MgZnO2 (P-4m2), +2% uniaxial strain along [001], other dimensions held; HSE; calculated lowest direct band-gap energy E$_{dir}$: 3.595 eV [experiment: MgZnO2 (alloy, P63mc): band gap = 4.5 eV (film)]
InGaTe2 (P4/mmm), at 6 GPa; GGA-PBEsol (remark: doubtful); average band velocity magnitude at E$_F$: 8.409 10⁵ m/s